DFT results

Calculations on KNaMn2O3 in P212121 with PBE+U yield a net spin moment of 0.0 Bohr magnetons per atom.
With PBE+D3, we obtain for 1T-SnSSe ((0001) plane strained biaxially by +1.6%) a mean atomic volume of 25 Å³/atom.
Calculations on WPI in P-6m2 (at 4 GPa) with GGA-PBE yield a near-Fermi-level density of states (DOS, window half-width ≈ 0.2 eV) of 0.464 states/eV per atom.
With MACE-MPA-0+D3(BJ) (machine-learned potential), we obtain for beta-quartz GeO2 in P6222 a mean atomic volume of 17 Å³/atom. Experiment gives GeO2 (P42/mnm) a volume of 9.21 Å³/atom (diffraction).
With GFN1-xTB (tight binding), we obtain for ordered In<sub>0.5</sub>Ga<sub>0.25</sub>Al<sub>0.25</sub>N in Cm ((001) plane strained biaxially by +2%) a mean atomic volume of 15 Å³/atom.
With PET-OMat-S (machine-learned potential), we obtain for ordered In<sub>0.5</sub>Ga<sub>0.5</sub>N in Pmn2<sub>1</sub> ((001) plane strained biaxially by +1%) a strain energy E<sub>s</sub> of 2.556 meV atom⁻¹ and a mean in-plane normal stress in the tension-positive convention of 2.917 GPa.
Calculations on ScGaIn<sub>2</sub>O<sub>6</sub> in R3 with GGA-PBE yield a hole effective mass m<sub>h</sub>* harmonically averaged over directions of 2.041 mₑ.
With r²SCAN, we obtain for Ba4Y2ScGaSe10 in Cm a mean distance between the gallium site and the 5 closest atoms of 2.715 angstrom.
Calculations on Cd2Br3I in P-6m2 with PET-MAD-S 1.6 (machine-learned potential) (remark: without LO-TO splitting) yield a top zone-centre optical mode of 186 cm^-1.
Calculations on Sr<sub>2</sub>TiSnO<sub>6</sub> in Pmm2 (pressure: 5 GPa) with HSE06+D3(BJ)-ATM yield a computed bandgap energy of 3.8 eV.
Calculations on GeSi2O6 in C2 (-1.6% biaxial strain in the (001) plane) with PET-OMAD-S (machine-learned potential) yield a mean atomic volume of 13 Å³/atom.
With SevenNet-0 (machine-learned potential), we obtain for ordered Ga<sub>0.125</sub>Sc<sub>0.875</sub>N in Pmm2 a mean atomic volume of 14 Å³/atom.
With GGA-PBEsol, we obtain for LuTaCl<sub>8</sub> in P2 (remark: doubtful) an electron effective mass m* of 2.20 mₑ.
Calculations on Li<sub>3</sub>In in Fm-3m with PW91 yield a near-Fermi-level density of states (DOS, window half-width ≈ 0.2 eV) of 0.405 states/eV per atom, a mean magnitude of the group velocity on the Fermi surface of 8.356 10⁵ m/s, a shear modulus (VRH average) of 14.64 GPa, an isotropic Young's modulus in the Voigt–Reuss–Hill (VRH) scheme of 36.83 GPa, an elastic modulus C<sub>11</sub> of 32.88 GPa and an elastic modulus C<sub>12</sub> of 21.64 GPa.
With GGA-PBEsol, we obtain for Ru<sub>3</sub>Co in P-6m2 (+2% biaxial strain parallel to (0001), zero out-of-plane strain) a mean nearest-neighbor separation of 2.574 angstrom, a shortest Co nearest-neighbour distance of 2.552 angstrom and a d<sub>max</sub> from Co to its first coordination shell of 2.713 angstrom.
Calculations on YNbO<sub>4</sub> in P2<sub>1</sub> (-3% biaxial strain parallel to (001), zero out-of-plane strain) with rev-vdW-DF2 yield an electron effective mass m* of 1.25 mₑ.
Calculations on ordered WGe<sub>0.5</sub>Si<sub>1.5</sub> in Cm with r²SCAN yield a formation energy of -0.2 eV/atom.
With GGA-PBEsol, we obtain for body-centered tetragonal ZnO an elastic modulus C<sub>33</sub> of 232.4 GPa, an elastic modulus C<sub>44</sub> of 31.93 GPa, a ν<sub>H</sub> of 0.384, a longitudinal sound speed in the polycrystalline material of 5.703 km/s, a transverse sound velocity v<sub>t</sub> of the polycrystalline aggregate of 2.476 km/s and a θ<sub>D</sub>^el of 360.5 K. Experimentally, ZnO (P63mc) has a transverse speed of sound of 3 km/s. Experimentally, ZnO (wurtzite, P63mc) has a Poisson's ratio of 0.356 (Voigt average from measured single-crystal stiffnesses) and a Debye temperature of 415.8 K (single crystal, 293 K, from elastic constants, ultrasonic pulse). Experimentally, ZnO (zincite, P63mc) has a longitudinal speed of sound of 6.4 km/s.
Calculations on ordered Sn<sub>0.25</sub>Ge<sub>0.75</sub> in P-3m1 (+1.6% biaxial strain parallel to (0001), zero out-of-plane strain) with PET-OMat-S (machine-learned potential) (remark: without LO-TO splitting) yield a top zone-centre optical mode of 254 cm^-1.
With GGA-PBE, we obtain for Mg2ZrSiO6 in R3 (on the lattice of Mg2TiSiO6) a computed E<sub>g</sub>^dir of 5.058 eV.
Calculations on AcI3 in P63/m with r²SCAN yield a lowest optical phonon frequency at Γ (imaginary shown as negative) of 49.60 cm^-1, a mean clamped-ion dielectric constant of 4.455, a polarization-averaged long-wavelength refractive index of 2.111 and a birefringence n<sub>∥</sub> − n<sub>⊥</sub> relative to the optic axis of 0.084.
Calculations on 1T-HfSe<sub>2</sub> with PBE+D3(BJ) yield a computed E<sub>g</sub>^dir of 1.381 eV. In the lab, HfSe2 (P-3m1) shows a smallest direct gap of 2.02 eV (1T, reflectivity).
Calculations on BaI<sub>2</sub> in P-3m1 with PBE0@PBE yield a computed E<sub>g</sub>^dir of 5.541 eV.
With PET-OMat-S (machine-learned potential), we obtain for Mn<sub>7</sub>Co in Pmmm a mean atomic volume of 11 Å³/atom.
Calculations on ordered Hf<sub>0.2</sub>Ti<sub>0.8</sub>N in I4/m with GGA-PBEsol yield a formation energy of -1.9 eV/atom.
Calculations on ordered InSe<sub>0.875</sub>S<sub>0.125</sub> in P3m1 with MACE-MPA-0+D3(BJ) (machine-learned potential) (remark: without LO-TO splitting) yield a top zone-centre optical mode of 261 cm^-1.
Calculations on ordered GaSb<sub>0.5</sub>As<sub>0.5</sub> in P-4m2 ((100) plane strained biaxially by +1.5%) with DFT-LDA yield a strain energy E<sub>s</sub> of 4.134 meV atom⁻¹ and a mean in-plane normal stress in the tension-positive convention of 1.879 GPa.
Calculations on CaHfS3 in P3m1 with r²SCAN yield a hole effective mass m<sub>h</sub>* harmonically averaged over directions of 0.672 mₑ.
Calculations on BaPbTi<sub>2</sub>O<sub>6</sub> in P4mm with r²SCAN yield a computed E<sub>g</sub>^dir of 2.441 eV.
With GGA-PBEsol, we obtain for LiAlTaP<sub>3</sub> in Ama2 ([001]–[010] shear strain: +3%) a near-Fermi-level density of states (DOS, window half-width ≈ 0.4 eV) of 0.295 states/eV per atom, a strain energy E<sub>s</sub> of 0.625 meV atom⁻¹ and a shear component of the stress tensor of 0.332 GPa.
Calculations on ScGaAlN<sub>3</sub> in I4mm with PW91 yield a hole effective mass m<sub>h</sub>* harmonically averaged over directions of 0.329 mₑ.
Calculations on ordered Mg<sub>0.5</sub>Zn<sub>0.5</sub>O in Pmn2<sub>1</sub> with GGA-PBE yield a lattice constant a of 3.293 angstrom, a unit cell dimension b of 5.554 angstrom, a c of 5.603 angstrom, a mass per unit volume of 3.943 g/cc, a mean nearest-neighbor separation of 1.969 angstrom and a shortest O nearest-neighbour distance of 1.968 angstrom.